Simulation summary

Pd$_2$InSn (P4/mmm, tetragonal) by LAK => near-Fermi-level density of states (DOS, window half-width ≈ 0.2 eV) 0.322 states/eV per atom
In$_6$P$_5$As (P$\bar{4}$m2, tetragonal) by r2SCAN meta-GGA => average volume per atom 26.2 Å³/atom
Ti$_2$TaW$_5$ (C2/m, monoclinic) by HSE06 hybrid DFT => average volume per atom 16.1 Å³/atom
Cd$_2$Fe$_3$Si (R$\bar{3}$m, rhombohedral) by HISS (remark: without LO-TO splitting) => highest Γ-point phonon frequency 406 cm^-1
HgPbSe$_2$ (Pmc2$_1$, orthorhombic) by DFT (PBEsol) (remark: without LO-TO splitting) => highest Γ-point phonon frequency 182 cm^-1
TiNiAg (I4mm, tetragonal) by r2SCAN meta-GGA => a-axis lattice constant 3.170 Å, c lattice constant 8.652 Å, volumetric mass density 8.191 g/cc, average nearest-neighbor distance 2.569 Å
NbWMoSi$_6$ (Fmm2, orthorhombic) by DFT (PBEsol) => elastic-constant Debye temperature T$_D$ 654.0 K
Al4Se3S3 (Cm), +1% uniaxial strain along [001], other dimensions held by r²SCAN+D4 => theoretical minimum direct energy gap 2.060 eV
Y$_4$AsBiSb$_2$ (Cmmm, orthorhombic), (001) plane strained biaxially by -3.6%, remaining dimensions unchanged by HSE06 hybrid DFT (remark: without LO-TO splitting) => highest Γ-point phonon frequency 219 cm^-1
Sr$_2$CaB$_2$O$_6$ (C2/m, monoclinic) by DFT (PBEsol) => average volume per atom 12.3 Å³/atom
TiSn$_3$S$_7$Se (R3m, rhombohedral) by HSE12 => theoretical energy band gap 1.49 eV
2H-silicon carbide (P6$_3$mc, hexagonal), +2.4% [11$\bar{2}$0]/[1$\bar{1}$00] shear strain by PBEsol on HSE06 bands with spin–orbit coupling => orientation-averaged electron mobility at 300 K 1698 cm2/V·s, isotropically averaged hole mobility (T = 300 K) 336.1 cm2/V·s; vs experiment: unstrained SiC (4H, P63mc): hole mobility 115 cm²/(V s); unstrained SiC (hexagonal, P63mc): electron mobility 0.04 m²/(V s)
Li$_2$ZnSnSeTe$_3$ (Cm, monoclinic) by DFT (PBEsol) => lowest q = 0 optical phonon frequency ν$_{opt}$ (minus sign if imaginary) 45.32 cm^-1
BaAu$_3$Si (Pm$\bar{3}$m, cubic) by PET-MAD-S 1.6 (machine-learned potential) => heat of formation -0.54 eV atom⁻¹
ScAl3N4 (P3m1), +1% biaxial strain in the (0001) plane, other dimensions held by DD-RSH-CAM => theoretical minimum direct energy gap 5.075 eV
Sn$_5$GeSi$_3$C$_3$ (P31m, trigonal) by DFT (PBEsol) => B$_0$ 80 GPa
Cs$_3$AuI$_2$ (I4/mmm, tetragonal) by HISS+SOC (remark: without LO-TO splitting) => highest Γ-point phonon frequency 66 cm^-1
CaLa2Hg3 (P4/mmm) by HISS => average volume per atom 29.4 Å³/atom
Y$_4$PdZn$_2$Al (R$\bar{3}$m, rhombohedral) by r2SCAN meta-GGA => electrical resistivity at 300 K 42.6 μΩ cm
MgVO$_3$ (Cmcm, orthorhombic), biaxial ε$_∥$ = +0.8%, (100) plane by DFT (PBEsol) => average volume per atom 14.0 Å³/atom; vs experiment: unstrained MgVO3 (Cmmm): volume 13.88 Å³/atom (diffraction)
ZnTlAsSe (R3m, rhombohedral) by r²SCAN-L => near-Fermi-level density of states (DOS, window half-width ≈ 0.2 eV) 0.036 states/eV per atom
Ti$_3$Ir$_2$In$_3$ (P$\bar{6}$2m, hexagonal) by MS2 => near-Fermi-level density of states (DOS, window half-width ≈ 0.2 eV) 0.350 states/eV per atom
InGa$_6$Sb$_7$ (I$\bar{4}$m2, tetragonal) by DFT (PBEsol) (remark: without LO-TO splitting) => highest Γ-point phonon frequency 221 cm^-1
GeV$_2$C$_2$Sn (P3m1, trigonal), lattice fixed to that of GeSi$_2$C$_2$Sn by DFT (PBEsol) => near-Fermi-level density of states (DOS, window half-width ≈ 0.2 eV) 0.703 states/eV per atom